Experiment gives LiAlO2 (P41212) a volume of 10.43 Å³/atom (345 K, diffraction). With PBE, we obtain for lithium aluminium oxide (#186) a V/N of 8 Å^3/atom.

Calculations on UPdSn (P63mc) with r2SCAN yield a V/N of 23 Å^3/atom.

Calculations on Cr7Se9Cl3 (#1) with r2SCAN yield a V/N of 22 Å^3/atom.

Calculations on TlRhSnBr6 (#146) with vdW-DF-cx yield a V/N of 28 Å^3/atom.

Calculations on Ba3SnSe3Cl2 (#193) with r²SCAN+rVV10 yield a V/N of 29 Å^3/atom.

Calculations on Eu3Ni13B2 (#191) with r2SCAN yield a V/N of 13 Å^3/atom.

With r2SCAN, we obtain for NaGaSn2S6 (#122) a V/N of 27 Å^3/atom.

With r²SCAN+U, we obtain for Co2MnMoO6 (R3) a V/N of 11 Å^3/atom.